Calculated properties

DFT-r2SCAN predicts that Cs2Li3InS4 [I-42d] has a density of 3.50 g/cm3, an energy relative to the most stable decomposition products of -34 meV atom⁻¹ and a cohesive energy of 3.44 eV/atom.
DFT-r2SCAN predicts that RbNaTe [P63/mmc] has a volume per atom of 37.6 Å³ per atom.
DFT-PBEsol gives A-type La2O3 a density of 6.78 g/cm3. Experimentally, it has a density of 6500 kg/m³.
DFT-HSE06 predicts that CaSiN2 [P212121] has a formation enthalpy of -1.29 eV/atom.
r2SCAN+D4 predicts that SbSICl8 [C2/m] has a formation enthalpy of -0.57 eV/atom.
derived from the RPA on formation and cohesion (on PBEsol's orbitals) gives MoN [P63/mmc] an E_form(RPA) normalised by the number of N atoms of -0.76 eV.
DFT-r2SCAN predicts that CuAl [Pm-3m] has a net magnetization of 0.00 μB per atom.
vdW-DF3-opt2 predicts that CsAcF4 [R-3m] has a net magnetization of 0.00 μB per atom.
r2SCAN+rVV10 gives CsKAg2Te2 [P-3m1] a formation enthalpy of -0.76 eV/atom.
r2SCAN+U gives Fe(OH)F [Pnma] a volume per atom of 9.9 Å³ per atom.
DFT-HSE06 gives BaPbZr2O6 [P4/mmm] a calculated energy gap of 4.61 eV.
DFT-PBE gives HoPtSi [Pnma] a formation enthalpy of -1.20 eV/atom.
r2SCAN+U gives HgAlCrF5 [C2/c] a density of 4.58 g/cm3.
DFT-HSE06 predicts that LiLu2NbO6 [P21/c] has a net magnetization of 0.00 μB per atom.
HSE06+D3 gives SrCd2I6 [P-3m1] a calculated direct band gap of 3.54 eV, a density of 5.42 g/cm3 and an energy relative to the most stable decomposition products of 32 meV atom⁻¹.
DFT-HSE06 gives RbLiWO4 [I-4] a volume per atom of 19.2 Å³ per atom.
DFT-HSE06 predicts that NaSe [P-62m] has a calculated direct band gap of 1.96 eV, a density of 3.22 g/cm3 and an energy relative to the most stable decomposition products of 12 meV atom⁻¹. Measurements on NaSe (Li2O2 type, P63/mmc) find a density of 3.35 g/cm³.
DFT-PBE gives LiGd2RuO6 [P21/c] a volume per atom of 11.8 Å³ per atom.
DFT-r2SCAN predicts that La3TaAs5 [P63/mcm] has a formation enthalpy of -1.34 eV/atom.
DFT-r2SCAN gives K4PbO4 [I-42m] a volume per atom of 20.1 Å³ per atom. Experimentally, K4PbO4 (P-1) has a volume of 20.79 Å³/atom (diffraction).
DFT-r2SCAN predicts that Mn4Si [Immm] has a formation enthalpy of -0.13 eV/atom.
DFT-HSE06 gives Sr2BiO3I [P21/m] a calculated energy gap of 4.25 eV.
DFT-r2SCAN gives Pt2Si [Fm-3m] a density of 15.03 g/cm3, an energy relative to the most stable decomposition products of 14 meV atom⁻¹, a cohesive energy of 6.10 eV/atom and a total DOS at the Fermi energy of 0.66 per eV per atom. Measurements on Pt2Si (I4/mmm) find a density of 16.268 g/cm³ (X-ray).
DFT-r2SCAN predicts that NiPt2B [C2/m] has a volume per atom of 12.2 Å³ per atom.
DFT-r2SCAN predicts that NiCoSe4 [P21/c] has a volume per atom of 17.6 Å³ per atom.
r2SCAN+rVV10 predicts that LiZn2AlTe4 [I-4] has a volume per atom of 28.6 Å³ per atom.
DFT-r2SCAN gives NaAg(NO2)2 [Pmm2] a density of 3.47 g/cm3 and a cohesive energy of 3.64 eV/atom. As measured, NaAg(NO2)2 (II, Fdd2) has a density of 3.26 g/cm³ (298 K).
r2SCAN+rVV10 predicts that PtSi2As2 [P21] has a shear elastic modulus of 84 GPa and an elastic modulus (E) of 206 GPa.
r2SCAN+rVV10 gives ZnMn4S5 [P3m1] a site magnetic moment (max.) of 4.11 Bohr magnetons, a magnetic polarization J of 0.00 T and an energy gain of the FM state over the most stable alternative spin configuration of -189 meV per magnetic atom.
optB86b-vdW gives BaBi2Sb [P3121] (metal: Li, role: anode) a V_avg (vs. Li, lower cutoff 0.05 V) of 0.77 V, a lithium storage capacity with a lower cutoff voltage of 0.05 V of 277 mAh/g and a volume expansion on discharge to 0.05 V vs. Li metal of 92 %.
r2SCAN+rVV10 predicts that MnRe2O8 [P-3m1] has a formation enthalpy of -1.84 eV/atom.
DFT-PBE predicts that A-type Sm2O3 has a density of 7.73 g/cm3 and an energy relative to the most stable decomposition products of 40 meV atom⁻¹. In the lab, Sm2O3 (phase not stated) shows a density of 7.43 g/cm³ (approximate).